DFT results

## CoCuO4 [Cmmm]
PBEsol results
density of states within about 0.2 eV of the Fermi level: 0.698 states/eV per atom
spin polarisation near the Fermi level: -14.56 %
largest spin moment on one atom: 0.924 μB

## CoPt [P-3m1], +1% biaxial strain in the (0001) plane
EAM (force field) results
energy relative to the unstrained cell: 2.723 meV/atom
mean in-plane stress, positive in tension: 3.332 GPa

## SrNbPS2 [P4/mmm]
WC results
density of states within about 0.2 eV of the Fermi level: 0.352 states/eV per atom

## Rh4AuSn3 [P4/mmm]
PET-OMat-S (machine-learned potential) results
formation energy: -0.30 eV/atom

## TiTe2 (titanium(IV) telluride) [P6_3mc], on the lattice of ZrTe2
HSE06+D3(BJ) results
computed band gap: 0.00 eV
experiment: unstrained TiTe2 (P-3m1): band gap = 0 eV (metallic, no gap)

## HfAl12 [Fm-3m]
PET-OMAD-S (machine-learned potential) results
volume: 24.2 Å³/atom

## Mg3P2O8 [Cmce], -1% biaxial strain in the (001) plane
HSE06+BSE results
binding energy of the lowest direct exciton: 0.920 eV
refractive index at 589 nm with excitons: 1.707
experiment: unstrained Mg3P2O8 (farringtonite, P21/c): refractive index = 1.54 (at 589 nm, least principal value, natural mineral)

## C15 ZrMo2 [Fd-3m]
AM05 results
density of states within about 0.2 eV of the Fermi level: 0.557 states/eV per atom